Sc4Zr2In2ON in I4/mmm by optB86b-vdW → mean atomic volume 18 Å³/atom
B2NAs in Pmn2_1, orthorhombic by PET-OMAD-S (machine-learned potential) → mean atomic volume 9 Å³/atom
AgAs2F12 in P-1, triclinic by r2SCAN+D3(BJ) (remark: doubtful: two programs disagree under rVV10) → lattice parameter a 5.057 Å
anatase-type ZrO2 in I41/amd, -1.2% biaxial strain in the (110) plane by PBEsol → mean atomic volume 14 Å³/atom [experimental value: unstrained ZrO2 (P21/c): volume = 11.72 Å³/atom (diffraction)]